DFT results

formula  space group  system  functional  remark  result  experiment
ordered ZnS$_{0.5}$Se$_{0.5}$  I$\bar{4}$2d  -1% biaxial strain in the (110) plane  r2SCAN meta-GGA  without LO-TO splitting  top zone-centre optical mode 319 cm^-1  -
calcium ferrite-type strontium indate  -  -1.6% biaxial strain in the (001) plane  PET-MAD-S 1.6+D3(BJ) (machine-learned potential)  -  volume per atom 12.9 Å³/atom  unstrained SrIn2O4 (Pnma): volume = 13.10 Å³/atom (diffraction)
Li$_{2}$Bi$_{2}$O$_{2}$SSe  P4mm  -  HSE06 hybrid DFT  -  calculated band gap 2.10 eV  -
Co3IrGeSi3  R3  -  DFT (PBEsol)  -  lowest optical phonon frequency at Γ (imaginary shown as negative) 136.4 cm^-1  -
LaGeTaO$_{6}$  P$\bar{3}$1c  -  DFT (PBEsol)  -  heat of formation -2.74 eV/atom  -
TaVPd$_{2}$  P4mm  -  DFT (PBEsol)  without LO-TO splitting  top zone-centre optical mode 257 cm^-1  -
LiNbTeO6  R3  -  DFT (PBEsol)  -  incompressibility 111 GPa  -
TaV5N3  Cm  -  PET-OMat-S (machine-learned potential)  -  incompressibility 258 GPa  -
K$_{2}$CdGeS$_{4}$  I$\bar{4}$  -  DFT-LDA  -  heat of formation -0.94 eV/atom  -
VRh  P2/m  -  HLE17  -  calculated band gap 0.00 eV  -
Ta$_{2}$AlCo$_{5}$  C222  +2.4% uniaxial strain along [100]  r2SCAN meta-GGA  without LO-TO splitting  top zone-centre optical mode 375 cm^-1  -
Sr$_{3}$Y$_{2}$O$_{6}$  I4/mmm  -  SevenNet-0 (machine-learned potential)  -  volume per atom 17.7 Å³/atom  -
TaNiSi$_{4}$  R$\bar{3}$m  -  DFT (PBEsol)  -  heat of formation -0.28 eV/atom  -
RuNiZnGa  F-43m  -  rVV10  -  volume per atom 13.3 Å³/atom  -
Ga7N2P2As3  R3m  +1.5% biaxial strain in the (0001) plane, other dimensions held  DFT (PBEsol)  without LO-TO splitting  top zone-centre optical mode 569 cm^-1  -
Cd$_{6}$S$_{3}$SeTe$_{2}$  P3m1  -  PET-OMAD-S (machine-learned potential)  -  volume per atom 28.2 Å³/atom  -